Computed values

According to r²SCAN, zirconium monosilicide (ZrSi) [Cmmm] has a calculated density of 5.418 g/cc, a mean distance to the closest neighbouring atom of 2.729 Å, a lattice parameter a of 3.920 Å, a unit-cell edge length b of 4.913 Å, a c lattice constant of 3.798 Å and a Zr-site bond length averaged over the 12 nearest neighbours of 2.992 Å. In experiments on ZrSi (phase not stated), the density is 5.56 g/cm³ (X-ray).
According to GFN1-xTB (tight binding), CV2 [P-3m1] (ε_[0001] = -2.4%, uniaxial) has a volume per atom of 11 Å³ per atom. In the lab, unstrained CV2 (Pbcn) shows a volume of 10.99 Å³/atom (diffraction).
According to PBEsol, Cd3Hg2ZnTe6 [Cm] ((001) in-plane biaxial strain of +3%) has an E(ε) − E(0) of 12.40 meV atom⁻¹ and a mean in-plane normal stress in the tension-positive convention of 2.024 GPa.
According to MACE-MPA-0 (machine-learned potential), MgCrGaO4 [Imma] (remark: not the ground state; without LO-TO splitting) has an ω_max(Γ) of 676 cm^-1.
According to LDA, Pd8Ag [I4/mmm] has a DOS within ~0.2 eV of E_F of 1.864 states/eV per atom.
According to MACE-MPA-0 (machine-learned potential), Co7RhNi2 [P3m1] has a volume per atom of 11 Å³ per atom.
At the r²SCAN level, GaPbBi2 [Fm-3m] (same cell size and shape as GaSnBi2) (remark: doubtful) shows a DOS within ~0.2 eV of E_F of 0.620 states/eV per atom and a mean magnitude of the group velocity on the Fermi surface of 9.870 10⁵ m/s.
According to MACE-MPA-0 (machine-learned potential), L10 NiFe (strained +4.5% in shear between [001] and [110]) has an E(ε) − E(0) of 8.296 meV atom⁻¹ and a shear stress σ_s of 5.194 GPa.
According to Hartree-Fock, tellurium(IV) oxide (TeO2) [P42/mbc] has a median optical transition energy of 15.89 eV.
According to SevenNet-l3i5 (machine-learned potential), Fe7Cu [Fm-3m] has a polycrystalline shear modulus in the Voigt-Reuss-Hill approximation of 33.40 GPa, a Young's modulus E in the Hill approximation of 90.62 GPa, an elastic modulus C11 of 112.2 GPa, an elastic modulus C12 of 101.7 GPa, an elastic modulus C44 of 87.80 GPa and a VRH Poisson's ratio of 0.356.
According to PBEsol, Sr4AuZn3 [Pmm2] has a Debye characteristic temperature from elastic data of 166.6 K.
At the MACE-MPA-0 (machine-learned potential) level, AuCu2InSn4 [P-3m1] shows a polycrystalline shear modulus in the Voigt-Reuss-Hill approximation of 15.48 GPa, a Young's modulus E in the Hill approximation of 42.57 GPa, an elastic modulus C11 of 79.96 GPa, an elastic modulus C12 of 51.12 GPa, an elastic modulus C13 of 46.84 GPa and an elastic modulus C33 of 65.75 GPa.
At the SevenNet-l3i5 (machine-learned potential) level, D022 TaPd3 [I4/mmm] (+1% biaxial strain in the (110) plane) shows an E(ε) − E(0) of 2.672 meV atom⁻¹ and a mean in-plane normal stress in the tension-positive convention of 2.741 GPa.
At the MACE-MPA-0 (machine-learned potential) level, CuPO3 [P42/mnm] shows a volume per atom of 15 Å³ per atom.
At the PET-OMAD-S (machine-learned potential) level, Cu3AgZn2Si2Se8 [C2] (remark: without LO-TO splitting) shows an ω_max(Γ) of 404 cm^-1.
At the MACE-MPA-0 (machine-learned potential) level, Ca2Ni6Cu3Ag [Imm2] (ε_[001] = +1.5%, uniaxial) shows a volume per atom of 15 Å³ per atom.
According to LAK, InBN2 [P3m1] has a DOS within ~0.4 eV of E_F of 0.464 states/eV per atom.
According to MS-B86bl, PdNi12Ag3 [P4/mmm] has a calculated band gap E_g of 0.0 eV.
According to HSE06, RaMoF6 [R-3m] has a highest spin magnetic moment among all atomic sites of 1.744 μB.
According to r²SCAN, ordered Sc0.5Ga0.5Y3N4 [P3m1] (remark: doubtful) has an average electron effective mass of 0.53 mₑ.
According to r²SCAN, Cs2VF2I4 [I4/mmm] has a reciprocal of the direction-averaged inverse hole effective mass of 0.938 mₑ and a highest spin magnetic moment among all atomic sites of 1.000 μB.
At the PBEsol level, GaAl6NAs6 [Cm] (ε_[100] = +1.2%, uniaxial) shows an E(ε) − E(0) of 0.644 meV atom⁻¹ and an applied uniaxial stress (σ > 0 for tension) of 0.857 GPa.
According to r²SCAN, Fe2GaC [P-6m2] has a volume per atom of 11 Å³ per atom.
According to r²SCAN+D3(BJ), C10H16N4O4 [P21/c] has a lowest optical phonon frequency at Γ (imaginary shown as negative) of 22.68 cm^-1.